| crystal | symmetry | method | cell volume per atom [Å³/atom] | measured |
|---|---|---|---|---|
| HgO5TeTl3 | P-1 | r²SCAN+rVV10 | 19 | - |
| CuC2O4·2H2O | C2/m | r²SCAN+rVV10 | 10 | - |
| CsCuO | P4/mmm | DFT-r2SCAN | 24 | CsCuO (Ama2): volume 25.60 Å³/atom (diffraction) |
| Hf5Se12Sn2 | R-3m | r²SCAN+rVV10 | 27 | - |
| CrF6KPd | R3 | r²SCAN+U | 15 | - |
| As4Mg4Th | P-3m1 | r²SCAN+rVV10 | 25 | - |
| hafnium molybdate | P-3m1 | r²SCAN+D4 | 16 | - |
| BaAl2Si2 | Cmcm | DFT-r2SCAN | 24 | BaAl2Si2 (Pnma): volume 23.17 Å³/atom (90 K, diffraction) |
| CsMo3O9 | C2/m | r²SCAN+rVV10 | 15 | volume 15.06 Å³/atom (diffraction) |
| AlCl7NaP | R3 | DFT-PBE | 35 | - |
| Cs2NiSnCl6 | P-6m2 | r²SCAN+rVV10 | 29 | - |
| Ir2LiTc | P-6m2 | DFT-r2SCAN | 14 | - |
| TlZrF5 | P21/c | DFT-r2SCAN | 15 | volume 15.10 Å³/atom (diffraction) |
| F6Pb2Zn | Fmm2 | DFT-HSE06 | 15 | - |
| strontium azide | C2/c | r²SCAN+rVV10 | 14 | - |
| PTaZr | P4/nmm | DFT-PBE | 17 | - |
| Al3AsLi6 | P-3m1 | DFT-PBE | 16 | - |
| indium(I) bromide | Cmcm | DFT-PBE | 34 | volume 32.67 Å³/atom (diffraction) |
| CGaMo2 MAX phase | - | DFT-r2SCAN | 13 | - |
| lanthanum yttrium sulfide | Pnma | r²SCANh | 23 | - |
| As2Rh2Y3 | R-3m | DFT-PBE | 23 | - |
| NpTe | Fm-3m | r²SCAN+rVV10 | 31 | - |
| KTlPb2S3 | P21/m | r²SCAN+rVV10 | 29 | - |
| AlBaCa9Li | I-4m2 | DFT-r2SCAN | 40 | - |
| YPtCd2 | Cmcm | DFT-r2SCAN | 22 | - |
| CaWO4 | I41/a | DFT-HSE06 | 13 | volume 13.03 Å³/atom (diffraction) |
| La2NiTcO6 | P21/c | r²SCAN+U | 12 | - |
| Ag3BiSe3 | R3c | r²SCAN+D4 | 24 | - |
| Be3MgS4 | I-42m | r²SCAN+rVV10 | 16 | - |
| C2MoTi | R-3m | DFT-PBE | 10 | - |
| ε-molybdenum(VI) oxide | - | r²SCAN+rVV10 | 12 | MoO3 (Pnma): volume 12.69 Å³/atom (diffraction) |
| Ni3S2Tl2 | R-3m | DFT-PBEsol | 17 | - |